First-principles data

1. B2 NiAl (space group Pm-3m), (110) surface, 12.1 Å film: AM05 vacuum work function 4.59 eV [measured: work function = 4.81 eV (CsCl structure (B2), (110) face, photoemission low-energy cutoff)]
2. Ti2O, (10-10) film, about 10 Å thick, with Co for the outermost Ti: PW91 vacuum work function 3.74 eV
3. TaNbP2 (space group Imm2), (100) surface, 8.3 Å film: r2SCAN vacuum work function 4.72 eV
4. Ta2NbSi6 (space group C222, no. 21), (001) surface, 6.6 Å film: PBE vacuum work function 4.19 eV